Calculated properties

BN (F-43m), ε_biax = +1% in the (111) plane by PBEsol → calculated smallest direct gap 8.633 eV; vs expt.: BN (hexagonal (h-BN), P63/mmc): smallest direct gap = 6.4 eV (film, 300 K, photocurrent spectroscopy)
rhombohedral GeTe, ε_biax = -1% in the (0001) plane by B3LYP → calculated smallest direct gap 1.627 eV
B2AsSb (P-4m2), +1% biaxial strain in the (100) plane by rev-vdW-DF2 → calculated smallest direct gap 0.826 eV
InAl3P4 (P-4m2), on the lattice of InGa3P4 by LDA → calculated smallest direct gap 1.405 eV
CaZnO2 (I41/amd) by PBEsol → calculated smallest direct gap 3.021 eV
ScAlN2 (P-4m2), ε_biax = -1% in the (001) plane by LDA → calculated smallest direct gap 2.847 eV
Al3As2Sb (I-4m2) by PBE0 → calculated smallest direct gap 2.480 eV
MgZnSSe (P3m1) by revPBE → calculated smallest direct gap 1.811 eV
rhombohedral Al4C3 (R-3m), at 20 gigapascals by r2SCAN → calculated smallest direct gap 2.344 eV
SrMg2Sb2 (P-3m1), ε_biax = +2% in the (0001) plane by GW (G0W0@PBE) → calculated smallest direct gap 1.803 eV
hexagonal La2O2S, at 16 gigapascals by HSE06@PBE → calculated smallest direct gap 4.985 eV
sphalerite-type CdTe, uniaxial strain ∥ [001]: +3% by PBE0@PBE → calculated smallest direct gap 2.083 eV; vs expt.: unstrained CdTe (zincblende, F-43m): band gap = 1.4 eV
B3 BeSe, at 4 gigapascals by HSE06+D3(BJ) → calculated smallest direct gap 5.915 eV; vs expt.: BeSe (zincblende, F-43m) at ambient pressure: smallest direct gap = 5.5 eV (direct gap at zone centre)
InGaN2 (R-3m), -3% equibiaxial strain in (0001), other strain components zero by HSE06@PBE → calculated smallest direct gap 2.109 eV; vs expt.: In0.5Ga0.5N (alloy, wurtzite, P63mc): band gap = 1.75 eV (film, 295 K, optical absorption)
InAl2P3 (I-4m2) by PBEsol → calculated smallest direct gap 1.686 eV
RbYS2 (R-3m), -3% equibiaxial strain in (0001), other strain components zero by HSE06@PBE → calculated smallest direct gap 3.790 eV